First-principles data

- FeHfS₅Zr in Pc, No. 7: r2SCAN+rVV10 net magnetization 0.00 μB/atom
- MnHfO3 in R-3: r²SCAN net magnetization 0.00 μB/atom
- TlFeO2 in P21: r2SCAN+rVV10 net magnetization 0.00 μB/atom
- Mo₂NW in P1̄, No. 2: r²SCAN net magnetization 0.00 μB/atom
- Ir₂Sn₅Zn₃ in P2₁, No. 4: r²SCAN net magnetization 0.00 μB/atom
- HfP in Fm3̄m, No. 225: r2SCAN+rVV10 net magnetization 0.00 μB/atom
- Cl₅IrNi in P1̄, No. 2: r2SCAN+U+rVV10 net magnetization 0.00 μB/atom
- CaO₄Sc₂ in Fd3̄m, No. 227: r²SCAN net magnetization 0.00 μB/atom
- CoMnRu₄Sn₂ in P4/mmm, No. 123: r²SCAN net magnetization 0.99 μB/atom
- Al₃C₂Zr₅ in Pmmn, No. 59: r²SCAN net magnetization 0.00 μB/atom
- GeSi2P4 in C2/m: r2SCAN+rVV10 net magnetization 0.00 μB/atom
- Co₃H₂ in P3̄1c, No. 163: r²SCAN net magnetization 0.99 μB/atom
- FIn₂Li₃Se₄ in P2₁, No. 4: r²SCAN net magnetization 0.00 μB/atom
- Fe₃GaIr₄ in P4₂/mmc, No. 131: r²SCAN net magnetization 0.00 μB/atom
- CrMnTe₃Zn in P4mm, No. 99: r2SCAN+rVV10 net magnetization 0.00 μB/atom
- AgFe₂KS₄ in Pc, No. 7: r²SCAN net magnetization 0.00 μB/atom
- AgAs₅Si₃ in P2₁/c, No. 14: r2SCAN+rVV10 net magnetization 0.00 μB/atom
- Gd2NiMnO6 in P21/c: r2SCAN+U (remark: the magnetic order is undecided) net magnetization 0.50 μB/atom [measured: saturation moment per atom = 1.89 μB (monoclinic double perovskite P21/n, ceramic, 2 K, SQUID-VSM isothermal magnetisation)]
- Ni₂Pt₃ in Immm, No. 71: r²SCAN net magnetization 0.59 μB/atom
- Ca₃HfO₅ in P2₁/c, No. 14: r²SCAN net magnetization 0.00 μB/atom
- O₄TiZr in Pca2₁, No. 29: r²SCAN net magnetization 0.00 μB/atom
- Hf3O5 in C2: r²SCAN net magnetization 0.00 μB/atom
- FeNiSi in Pnma, No. 62: r²SCAN net magnetization 0.00 μB/atom
- La3B2 in P-31m: r²SCAN (remark: the magnetic order is undecided) net magnetization 0.02 μB/atom